formula & symmetry & case & measured & theory & remark & result \\
\hline
Al5 Ga1 Sb6 & No. 6 & applied [010]–[100] shear of +1.12% & - & PET-OMAD-S (machine-learned potential) & - & energy relative to the unstrained cell 0.340 meV/atom; shear stress 0.342 GPa \\
C6 Ti5 V1 & No. 12 & - & - & PET-OMat-S (machine-learned potential) & - & energy of formation -0.81 eV/atom \\
ZrSi2O6 & C2 & +3.6% uniaxial strain along [010], other dimensions held & - & PET-MAD-S 1.6 (machine-learned potential) & - & energy relative to the unstrained cell 3.165 meV/atom; uniaxial stress, positive in tension 1.813 GPa \\
Co6 Fe1 Pt1 & No. 123 & - & - & LAK & doubtful: it includes the strain energy of another functional's geometry & energy of formation -0.02 eV/atom \\
TiAl2NbCo8 & R3m & - & - & DFT-PBEsol & - & density of states within about 0.4 eV of the Fermi level 1.266 states/eV per atom; spin polarisation near the Fermi level -33.55 %; largest spin moment on one atom 1.023 μB \\
ordered Zn$_{0.875}$Cd$_{0.125}$S & No. 156 & cell parameters taken from MgZn$_{7}$S$_{8}$ & - & DFT-PBE & - & mean distance to the nearest neighbour 2.357 Å; mean distance from the Cd site to its 4 nearest neighbours 2.511 Å \\
ordered Cu$_{2}$Sb$_{0.25}$As$_{0.75}$ & No. 38 & (010)-plane biaxial strain: -1% & - & DFT-r2SCAN & - & density of states within about 0.4 eV of the Fermi level 0.298 states/eV per atom; energy relative to the unstrained cell 1.868 meV/atom; mean in-plane stress, positive in tension -2.019 GPa \\
wurtzite-stannite Ag$_{2}$ZnSnS$_{4}$ & - & - & - & PET-MAD-S 1.6 (machine-learned potential) & - & shear modulus (Hill average) 14.95 GPa; Young's modulus (Hill average) 41.22 GPa; energy relative to the I-4 structure 9.94 meV/atom; Poisson's ratio (Hill average) 0.379; longitudinal speed of sound in a polycrystal 4.015 km/s; transverse speed of sound in a polycrystal 1.772 km/s \\
LaIr2 & Fd-3m & - & - & DFT-PBEsol & - & lowest optical phonon at the zone centre (negative if imaginary) 57.28 cm⁻¹ \\
NdS & Fm-3m & -2.4% uniaxial strain along [001] & unstrained NdS (Fm-3m): volume = 23.03 Å³/atom (diffraction) & DFT-PBE & - & volume 23.7 Å³/atom \\
Hf1 O2 & No. 137 & (110)-plane biaxial strain: -1% & - & MACE-MPA-0 (machine-learned potential) & - & energy relative to the unstrained cell 2.884 meV/atom; mean in-plane stress, positive in tension -4.229 GPa \\
ordered Ge$_{0.25}$Si$_{0.75}$ & No. 160 & P = 1 GPa & Ge0.25Si0.75 (diamond-type random alloy, Fd-3m): highest zone-centre phonon = 502 cm⁻¹ (film, 300 K, Raman scattering) & DFT-PBEsol & without LO-TO splitting & top optical phonon 497 cm-1 \\